We ran PBE0@PBE on ZrGe2SiO8 in #10 and found that its calculated electronic band gap is 4.29 eV.

We ran DFT (r2SCAN) on ordered Hf0.5Ti0.5O2 (010) in #7 (4.9 Å thick film) and found that its electron affinity is 4.21 eV.

When ordered Ta0.375Nb0.625 in #47 is calculated with DFT (PBEsol), the atomic volume is 17.6 Å^3/atom.

When a 2D sheet of HfSeTe in #164 (4 monolayers) is calculated with DFT (PBE), the density of states within about 0.2 eV of the Fermi energy is 0.215 states/eV per atom.

When a 2D sheet of ordered W0.5Mo0.5Se2 in #12 (2 monolayers) is calculated with optB88-vdW, the calculated smallest valence-to-conduction band gap at the same k-point is 1.327 eV. In experiments on bulk W0.5Mo0.5Se2 (alloy, P63/mmc), the smallest direct gap is 1.56 eV (optical absorption at room temperature).

We ran PW91 on Pb3Se2Te (100) in #71 (4.5 Å thick film) (remark: doubtful: it includes the strain energy of another functional's geometry) and found that its surface energy σ is 0.24 J/m².

When CuAg3I4 in P-43m is calculated with PBEsol0 (remark: doubtful: the pseudopotential, basis or grid may have caused an error), the calculated electronic band gap is 2.66 eV.

We ran r2SCAN+D3(BJ) on ordered Hf0.5Ti0.5SeTe in #6 and found that its density of states within about 0.4 eV of the Fermi energy is 0.346 states/eV per atom.

We ran DFT (r2SCAN) on a 2D sheet of WSSe in #164 (3 monolayers) (remark: doubtful) and found that its ionization potential (IP) is 5.34 eV.

When MnCdSe2 in #8 is calculated with DFT (r2SCAN), the unit cell dimension a is 7.314 Å, the lattice constant b is 4.256 Å and the lattice parameter c is 7.342 Å.

When the (11-20) surface of In2Ga2AlAs5 in R3m (8.4 Å film) is calculated with DFT (PBE), the ⟨d_NN⟩ is 2.522 Å, the film thickness (nucleus to nucleus) is 7.274 Å and the separation of the closest pair of atoms is 2.456 Å.

We ran DFT (PBEsol) on neutral Zn on the Cd site (site 1 of 2) in ordered Mg0.25Cd0.5Zn0.25O in #6 (supercell of 32 atoms) and found that its average nearest-neighbor outward relaxation at the defect site is -0.183 Å and its max. displacement of host atoms is 0.215 Å.